First-principles data

1. ordered Ge$_{0.5}$Si$_{0.5}$O$_{2}$ (space group C222$_{1}$), Ga$_{\mathrm{Ge}}$, 1 in 4: GGA-PBEsol net spin moment of the cell 1 μB, largest spin moment on one atom 0.142 μB
2. low quartz (silica): r²SCAN0 computed band gap 8.80 eV; vs experiment: band gap = 8.9 eV (hexagonal, direct)
3. TaNbO5 (space group P-1): GGA-PBEsol computed band gap 2.84 eV
4. HfGeO4 (space group Cmmm), (100) surface, 9.7 Å film: DFT-LDA ionization energy 7.96 eV
5. Nb$_{2}$SrLi$_{2}$O$_{7}$ (space group Cmcm): HSE06@PBE computed band gap 3.73 eV
6. scacchite (manganese chloride) (space group R$\bar{3}$m), 2D sheet, 3 layers: DFT-LDA (remark: not the ground state) ionization energy 6.31 eV
7. cerium sesquioxide (0001) surface (space group P$\bar{3}$m1), 5.9 Å film: GGA-PBEsol surface energy 0.81 J/m2
8. In$_{3}$PAsSb (100) surface (space group Imm2), 8.7 Å film: r²SCAN mean distance to the nearest neighbour 2.621 Å, distance between the film's outermost nuclei 7.231 Å, shortest distance between two atoms 2.531 Å
9. ZnV2O6 (space group C2), neutral H interstitial, 36-atom cell: GGA-PBE (remark: doubtful) largest spin moment on one atom 0.622 μB
10. ScHfCu2 (space group P4/mmm): LAK density of states within about 0.4 eV of the Fermi level 0.816 states/eV per atom
11. MoTaSe$_{4}$ (space group P$\bar{6}$m2), V$_{\mathrm{Se}}^{0}$ (next to 3 Ta), 24-atom cell: rev-vdW-DF2 mean outward shift of the defect site's first shell of neighbours 0.200 Å, largest shift of a host atom 0.380 Å
12. Mg$_{2}$SiGeO$_{6}$ (space group Cm): MACE-MPA-0+D3(BJ) (machine-learned potential) transverse speed of sound in a polycrystal 3.705 km/s, elastic Debye temperature 580.6 K
13. ordered Ti$_{0.5}$Hf$_{0.5}$O$_{2}$ (space group F$\bar{4}$3m), Er$_{\mathrm{Hf}}$, 1 in 4: GGA-PBEsol net spin moment of the cell 4 μB, largest spin moment on one atom 3.058 μB
14. TiV3O8 (space group Immm), (010) surface, 9.7 Å film: GGA-PBE net magnetic moment 0.25 μB/atom
15. LiO$_{4}$I (space group I4$_{1}$/a), 2D sheet, 1 layer: PBE0@PBE computed smallest direct gap 5.793 eV
16. MnCrO$_{4}$ (space group Cmmm), V$_{\mathrm{Cr}}^{0}$, 24-atom cell, from the pure elements: GGA-PBE formation energy 6.62 eV
17. phosphorus, 2D sheet, under +0.8% of biaxial strain in its plane: GGA-PBE electron affinity 4.11 eV
18. BaGa5 (space group P6/mmm): GGA-PBEsol computed band gap 0.00 eV
19. FeCo (110) surface (space group Pm$\bar{3}$m), 11.6 Å film: GGA-PBEsol (remark: doubtful: the cells may differ in a second way, such as a distortion that only some of them made, so their differences needn't come from the stated change) density of states within about 0.2 eV of the Fermi level 2.549 states/eV per atom
20. GaTiCl$_{6}$ (space group R3), 2D sheet, 2 layers: DFT-LDA net magnetic moment 0.12 μB/atom
21. alpha-Si3N4 (space group P31c), neutral Si interstitial, 28-atom cell, N-rich: BLYP (remark: doubtful: it includes the strain energy of another functional's geometry) formation energy 9.01 eV
22. Al$_{2}$AgNi (11$\bar{2}$0) surface (space group R$\bar{3}$m), 4.2 Å film: GGA-PBEsol density of states within about 0.2 eV of the Fermi level 0.696 states/eV per atom
23. ZnCdCaSb$_{2}$ (11$\bar{2}$0) surface (space group P3m1), 9.1 Å film: GGA-PBEsol computed smallest direct gap 0.716 eV
24. ordered Si$_{0.5}$Ge$_{0.5}$ (space group Cm): PET-MAD-S 1.6 (machine-learned potential) formation energy 0.00 eV/atom
25. CuCo (001) surface (space group P2/m), 18.2 Å film: GGA-PBE net magnetic moment 0.81 μB/atom
26. Na$_{3}$InO$_{2}$ (space group Pmmm), V$_{\mathrm{O}}^{0}$ (next to 2 In and 4 Na), 24-atom cell: GGA-PBE density of states within about 0.4 eV of the Fermi level 0.248 states/eV per atom
27. Si$_{6}$Ge$_{3}$CSn$_{2}$ (space group P1), C$_{\mathrm{Ge}}^{0}$ (next to 1 C), 36-atom cell, from the pure elements: MACE-MPA-0 (machine-learned potential) formation energy 2.05 eV
28. ordered In$_{0.5}$Ga$_{0.5}$N (space group Pmn2$_{1}$): RPBE computed band gap 0.47 eV; vs experiment: In0.5Ga0.5N (alloy, wurtzite, P63mc): band gap = 1.75 eV (film, 295 K, optical absorption)
29. Re$_{2}$BiCsO$_{8}$ (space group P$\bar{3}$m1): GGA-PBEsol density of states within about 0.4 eV of the Fermi level 0.468 states/eV per atom
30. Ge$_{2}$SiN$_{4}$ (space group Cc): HSE03 computed widest gap near the Fermi level 3.583 eV, computed gap between filled and empty levels 3.583 eV
31. cadmium chromium sulfide thiospinel: GGA-PBEsol lattice constant a 10.15 Å; vs experiment: a = 10.247 Å (cubic spinel, 300 K, X-ray diffraction)
32. Al$_{2}$GaInSc$_{8}$N$_{12}$ (space group P$\bar{1}$): GGA-PBE volume 11.0 Å³/atom